Calculated properties

Crystal, Space group, Method, Atomic volume [Å³/atom], observed
Rh, P6_3/mmc, vdW-DF-cx, 14, Rh (Fm-3m): volume = 13.75 Å³/atom (diffraction)